Task: estimate the MACE-MPA-0 (machine-learned potential) result for hexagonal SnZnSSe (P6_3mc, no. 186).
Answer: average volume per atom 28.7 Å^3/atom

Task: estimate the r2SCAN result for CaAl2S4 (I422) (-0.8% uniaxial strain along [100]).
Answer: average volume per atom 21.9 Å^3/atom

Q: What does PET-OMat-S (machine-learned potential) give for trigonal Mg4Hg2S5Se (P3m1, no. 156)?
A: The average volume per atom is 24.9 Å^3/atom.

Q: What does PBEsol give for T′-type La-326?
A: The average volume per atom is 13.4 Å^3/atom.
Experiment gives it a volume of 13.83 Å³/atom (298 K, diffraction).

Task: estimate the vdW-DF2 result for tetragonal ZrV2N (P4/nmm, no. 129).
Answer: average volume per atom 13.8 Å^3/atom

Task: estimate the MACE-MPA-0 (machine-learned potential) result for Mo2As2P (Amm2).
Answer: average volume per atom 16.5 Å^3/atom

Q: What does SevenNet-l3i5 (machine-learned potential) give for CuSnCl3 (Pm) (remark: doubtful)?
A: The average volume per atom is 29.7 Å^3/atom.

Task: estimate the PET-OMat-S+D3(BJ) (machine-learned potential) result for monoclinic C12H12O4 (C2/m, no. 12) (at p = 1.5 GPa).
Answer: average volume per atom 8.0 Å^3/atom
When C12H12O4 (C2/m) at ambient pressure is measured, the volume is 9.20 Å³/atom (293 K, diffraction).

Q: What does PBEsol give for tetragonal WTiO4 (I4_1md, no. 109)?
A: The average volume per atom is 10.8 Å^3/atom.

Q: What does HSE06 give for tetragonal AgCdHgBSe4 (I-4, no. 82)?
A: The average volume per atom is 24.0 Å^3/atom.

Q: What does PET-OMat-S (machine-learned potential) give for orthorhombic In3Ga2P2As3 (Imm2, no. 44) (under biaxial strain of -1.2% in the (010) plane)?
A: The average volume per atom is 25.5 Å^3/atom.

Q: What does r2SCAN+D3(BJ) give for rhombohedral Bi3InS6 (R-3m, no. 166) (R-3m ordering, 17% unlike pairs)?
A: The average volume per atom is 25.1 Å^3/atom.

Q: What does r2SCAN give for tetragonal CaLaCo4Ge4 (P4/mmm, no. 123)?
A: The average volume per atom is 16.5 Å^3/atom.

Task: estimate the PET-OMat-S (machine-learned potential) result for rhombohedral ordered PbS0.25Te0.75 (R-3m, no. 166).
Answer: average volume per atom 33.2 Å^3/atom

Q: What does optB88-vdW give for C5BCl2MnO5 (Fdd2) (at 1 GPa)?
A: The average volume per atom is 14.6 Å^3/atom.
Experiment gives C5BCl2MnO5 (Fdd2) at ambient pressure a volume of 17.30 Å³/atom (173 K, diffraction).

Q: What does SOGGA give for hexagonal SrNiPdSi (P6_3mc, no. 186)?
A: The average volume per atom is 19.2 Å^3/atom.

Q: What does rVV10 give for C7H10O5 (P1)?
A: The average volume per atom is 8.3 Å^3/atom.
Measurements on it find a volume of 8.71 Å³/atom (100 K, diffraction).

Q: What does PBEsol give for trigonal Ta4Nb2C3 (P3m1, no. 156)?
A: The average volume per atom is 13.7 Å^3/atom.

Q: What does r2SCAN give for trigonal RbInBiH (P3m1, no. 156)?
A: The average volume per atom is 31.2 Å^3/atom.

Task: estimate the PBEsol result for monoclinic Ir8Ni3 (C2/m, no. 12) (+1.5% strain applied along the [001] axis).
Answer: average volume per atom 13.2 Å^3/atom

Task: estimate the r2SCAN result for rhombohedral BaHfP2 (R-3m, no. 166).
Answer: average volume per atom 24.6 Å^3/atom

Q: What does r2SCAN give for tetragonal Pb4HgSe5 (I4/mmm, no. 139)?
A: The average volume per atom is 28.6 Å^3/atom.

Task: estimate the PBEsol result for tetragonal In4N2AsSb (P-4m2, no. 115) (+1.5% strain applied along the [100] axis).
Answer: average volume per atom 22.5 Å^3/atom

Q: What does r2SCAN give for tetragonal AgHg2AlS4 (I-42m, no. 121)?
A: The average volume per atom is 23.6 Å^3/atom.